Crystal; Space group; System; Functional; Remark; net spin moment [μB/atom]; experiment
Cs2FeBrF6; I4/mmm; opposite spins on successive (001) layers; HSE06; -; 0.0; -
CrSO4; C2/c; -; HSE06; -; 0.7; -
Sm6O6TeS2; P-31m; -; PBEsol; -; 2.0; -
barium nickel niobate; P-3m1; uniaxial ε_[11-20] = -2.25%, ε_⊥ = 0; r²SCAN; -; 0.1; unstrained Ba3NiNb2O9 (P-3m1): saturation moment per atom 0.1467 μB (polycrystal, in a saturating field, 1.4 K, high-field DC magnetization)
UGeSe; I4/mmm; uniaxial ε_[001] = +1.5%, ε_⊥ = 0; LDA; -; 0.6; -
Ir2CoZn; C2/m; spins 120° spiral; LDA; -; 0.0; -
Co2TiCu2; R-3m; -; r²SCAN; -; 0.5; -
Ca3Ir2O6; R-3c; in the unit cell of Ca3Co2O6; r²SCAN; -; 0.0; -
DySnO; P4/nmm; -; HSE12s; not the ground state; 1.7; -
Sc3CrN4; P2/c; -; r²SCAN; -; 0.0; -
VFe2Ni3; P4/mmm; +2.4% (001) biaxial strain; v2-sregTM; -; 1.1; -
AlCoAg14; Cmmm; -; HSE06; -; 0.1; -
Co3NiCu2; P4mm; +1% (001) biaxial strain; SCAN+rVV10; -; 1.0; -
MnPdSeS3; Cm; uniaxial ε_[010] = +1.6%, ε_⊥ = 0; rSCAN; -; 0.5; -
Zr2TiVS8; P-3m1; at 4 gigapascals; BEEF-vdW; -; 0.1; -
Mn3Sn2Se2; R-3m; opposite spins on successive (0001) layers; HSE06; -; 0.0; -